| compound | space group | case | functional | remark | result | measured |
|---|---|---|---|---|---|---|
| NbWC2 | #25 | [100] axis strained uniaxially by +3% | rev-vdW-DF2 | - | calculated energy gap 0.00 eV | - |
| RaMnTeO6 | #149 | - | AK13 | - | orientationally averaged effective hole mass (harmonic average) 2.986 m_0; maximum local spin moment 2.941 μB | - |
| MgFeC2O6 | R-3 | - | LAK | doubtful: it includes the strain energy of another functional's geometry | ΔEf -1.90 eV per atom | - |
| NbO | Pm-3m | +4.5% shear strain between [001] and [110] | SCAN | - | density of states within about 0.2 eV of the Fermi energy 0.338 states/eV per atom; strain energy Es 9.149 meV/atom; σ_shear 5.298 GPa | - |
| As10Te3 | #166 | - | r²SCAN+D3(BJ) | - | ΔEf 0.04 eV per atom | - |
| Mg3BN3 (magnesium boron nitride) | #123 | ε = +1.5% along [001], all other strain components zero | hybrid DFT (HSE06) | - | calculated energy gap 1.46 eV | - |
| BN (boron nitride) | #42 | shear strain of +4.5% between the [100] and [010] directions | GFN1-xTB (tight binding) | doubtful | orientationally averaged effective hole mass (harmonic average) 1.362 m_0 | - |
| Ni3AuIn2 | #191 | (0001) in-plane biaxial strain of -0.8% | DFT (r2SCAN) | - | out-of-plane strain normal to (0001) 0.557 % | - |
| Pt4MgGa5 | #8 | ε = +2% along [001], all other strain components zero | hybrid DFT (HSE06) | - | density of states within about 0.2 eV of the Fermi energy 0.223 states/eV per atom; strain energy Es 4.254 meV/atom; uniaxial stress σ (positive in tension) 3.935 GPa | - |
| La2Zn3In5 | #5 | - | DFT-PBEsol | - | density of states within about 0.2 eV of the Fermi energy 0.262 states/eV per atom | - |
| Ti3CoPt2Si3 | P3m1 | - | OFR2 | doubtful: it includes the strain energy of another functional's geometry | ΔEf -0.46 eV per atom | - |
| Sc5AsO4 | #71 | - | hybrid DFT (HSE06) | - | atomic volume 12.9 Å^3/atom | - |
| Sn2HgSeTe2 | #44 | - | hybrid DFT (HSE06) | - | calculated energy gap 0.00 eV | - |
| LuTaSe4 | #13 | shear strain of +5.4% between the [001] and [010] directions | DFT (r2SCAN) | - | conduction-band effective mass 1.27 m_0 | - |
| C2H4P4 | #9 | - | r²SCAN+D3(BJ) | - | atomic volume 16.4 Å^3/atom | - |
| orthorhombic mercuric oxide | - | (010) in-plane biaxial strain of -0.8% | DFT (LDA) | doubtful: it relaxed to a cell whose proportions differ from the given one's by over 8% | atomic volume 14.2 Å^3/atom | unstrained HgO (Pnma): volume 16.07 Å³/atom (diffraction) |
| Cu2SnSiP4 | #82 | - | DFT-PBEsol | - | density of states within about 0.2 eV of the Fermi energy 0.483 states/eV per atom; arithmetic mean of the Voigt and Reuss shear moduli 20.89 GPa; VRH-averaged elastic modulus E 58.25 GPa; C11 102.9 GPa; C12 90.94 GPa; C13 79.87 GPa | - |
| Rb2TlCl5 | #107 | - | DFT-PBEsol | doubtful | orientationally averaged effective hole mass (harmonic average) 1.679 m_0 | - |
| CrCu3 | #221 | - | LAK | not the ground state | ΔEf 0.16 eV per atom | - |
| Ag2CoSnS4 | #82 | - | mBEEF | - | orientationally averaged effective hole mass (harmonic average) 0.868 m_0; maximum local spin moment 2.245 μB | - |
| CsAlSe2 | #15 | lattice parameters set to CsGaSe2 values | SOGGA | - | conduction-band effective mass 0.26 m_0 | - |
| TiVGe | #189 | - | PET-OMat-S (machine-learned potential) | - | bulk modulus 151 GPa | - |
| SnO2 | P21/c | - | hybrid DFT (HSE06) | doubtful | orientationally averaged effective hole mass (harmonic average) 2.673 m_0 | - |
| cesium sodium scandium chloride double perovskite | - | - | DD-r²SCANH | - | calculated energy gap 7.70 eV | - |